[r2SCAN+rVV10] hexagonal GaTe (P63/mmc), Zr substituting for Ga, 1 in 16: cell parameter a = 4.092 Å, length of lattice vector c = 17.01 Å, average bond length at the dopant site (4 nearest neighbors) = 2.737 Å, change in cell volume per atom = 1.304 %
[r²SCAN] IrNi (Pmmn): cell parameter a = 2.662 Å, lattice constant b = 4.289 Å, length of lattice vector c = 4.412 Å, calculated density = 16.55 g/cc, average nearest-neighbor distance = 2.552 Å, average distance from Ni to its 12 nearest neighbors = 2.609 Å
[GGA-PBEsol] Cs2ZnP2Se6 (P-1), I substituting for Se (site 1 of 6), 1 in 24: cell parameter a = 7.682 Å, lattice constant b = 7.652 Å, length of lattice vector c = 12.53 Å, average distance from the dopant site to its nearest neighbor = 2.953 Å, change in cell volume per atom = 0.950 %
[GGA-PBEsol] Co2FeAl (Fm-3m), As substituting for Al, 1 in 8: cell parameter a = 5.634 Å, average bond length at the dopant site (8 nearest neighbors) = 2.410 Å, change in cell volume per atom = 0.405 %
[r²SCAN] Ag₂GeTe₄Zn (I-4): cell parameter a = 6.360 Å, length of lattice vector c = 12.08 Å
[r²SCAN] Rh₃W (P6₃/mmc), tin dopant on a tungsten site, dopant: Sn, 25%: cell parameter a = 5.483 Å, length of lattice vector c = 4.387 Å, average bond length at the dopant site (12 nearest neighbors) = 2.752 Å, change in cell volume per atom = 1.685 %
[r²SCAN] AlC₃HfTi₅ (R3m): cell parameter a = 3.067 Å, length of lattice vector c = 50.52 Å
[r²SCAN] MnO₆PbTe (P312) (remark: not the ground state): cell parameter a = 5.098 Å, length of lattice vector c = 5.441 Å; vs experiment: a = 5.101 Å (powder X-ray diffraction)
[r²SCAN] Se₂SnTa (P6₃/mmc), hafnium dopant on a tantalum site, 1 out of 8: cell parameter a = 3.458 Å, length of lattice vector c = 18.43 Å, average bond length at the dopant site (6 nearest neighbors) = 2.633 Å, change in cell volume per atom = 1.230 %
[HSE06+D3] SSb₆Se₃Te₅ (Cm): cell parameter a = 20.29 Å, lattice constant b = 4.137 Å, length of lattice vector c = 13.89 Å, calculated density = 6.039 g/cc, average nearest-neighbor distance = 2.794 Å, β (conventional cell) = 129.4 degrees
[GGA-PBEsol] NiCd3 (Pm-3m), Au substituting for Cd, 4.17% Au: cell parameter a = 4.086 Å, average bond length at the dopant site (12 nearest neighbors) = 2.870 Å, change in cell volume per atom = -0.635 %
[r²SCAN] HfS₂Se₂Ti, tantalum dopant on a hafnium site in a sheet, 1 out of 6: cell parameter a = 3.588 Å, lattice constant b = 6.212 Å, thickness d from the bottommost to the topmost atom = 3.021 Å, average bond length at the dopant site (6 nearest neighbors) = 2.520 Å, relative change in area per atom = -1.179 %
[r²SCAN] B-O₅V₂: cell parameter a = 11.85 Å, lattice constant b = 4.646 Å, length of lattice vector c = 5.343 Å; vs experiment: a = 11.972, b = 4.702, c = 5.325 Å (powder, X-ray diffraction, on the paper's own axes)
[r²SCAN] In2GaAlAs4 (P3m1), Ge substituting for In (site 1 of 2), 1 in 8: cell parameter a = 4.149 Å, length of lattice vector c = 13.66 Å, average bond length at the dopant site (4 nearest neighbors) = 2.517 Å, change in cell volume per atom = -0.577 %
[r²SCAN] half-Heusler RuSbZr, lead dopant on an antimony site, 1 out of 8: cell parameter a = 6.329 Å, average bond length at the dopant site (4 nearest neighbors) = 2.790 Å, change in cell volume per atom = 0.704 %
[GGA-PBEsol] Mo₂Ta₃W, (100)-oriented film, ca. 9 Å thick, in the ordered crystal's own setting: cell parameter a = 4.461 Å, lattice constant b = 9.592 Å, average nearest-neighbor distance = 2.709 Å, thickness d from the bottommost to the topmost atom = 6.924 Å
[r²SCAN] Nb₇Ti (I4/mmm), tin dopant on a niobium site (site 2 of 3), 1 out of 28: cell parameter a = 4.672 Å, length of lattice vector c = 13.20 Å, average bond length at the dopant site (8 nearest neighbors) = 2.938 Å, change in cell volume per atom = 0.607 %
[HSE] alpha-AlF3 (R-3c), O substituting for F, 1 in 24: cell parameter a = 4.988 Å, length of lattice vector c = 12.52 Å, average bond length at the dopant site (2 nearest neighbors) = 1.850 Å, change in cell volume per atom = 0.212 %
[HSE] S₃Te₄Zn₇ (Imm2): cell parameter a = 4.133 Å, lattice constant b = 29.14 Å, length of lattice vector c = 5.777 Å
[r²SCAN] Al₂CuIr (Cmme), zinc dopant on an aluminum site (14-fold site), 1 out of 24: cell parameter a = 5.078 Å, lattice constant b = 8.061 Å, length of lattice vector c = 5.192 Å, average bond length at the dopant site (14 nearest neighbors) = 2.761 Å, change in cell volume per atom = -0.031 %
[r²SCAN] AgCo₄Ni₃ (P-4m2), palladium dopant on a cobalt site (site 3 of 3), 1 out of 16: cell parameter a = 3.627 Å, length of lattice vector c = 7.065 Å, average bond length at the dopant site (12 nearest neighbors) = 2.598 Å, change in cell volume per atom = 1.277 %
[r2SCAN+rVV10] GeSbTe3 (P21/m): cell parameter a = 7.090 Å, lattice constant b = 4.103 Å, length of lattice vector c = 10.64 Å, calculated density = 6.356 g/cc, average nearest-neighbor distance = 2.871 Å, β (conventional cell) = 103.0 degrees
[r²SCAN] MgPb₃Sn₂Te₆ (P-1), bismuth dopant on a tellurium site (next to 3 Pb and 3 Sn), 1 out of 18: cell parameter a = 4.494 Å, lattice constant b = 9.074 Å, length of lattice vector c = 10.11 Å, average bond length at the dopant site (6 nearest neighbors) = 3.171 Å, change in cell volume per atom = -0.316 %
[r²SCAN] Na2AgCl3 (I4/mmm): cell parameter a = 3.937 Å, length of lattice vector c = 16.72 Å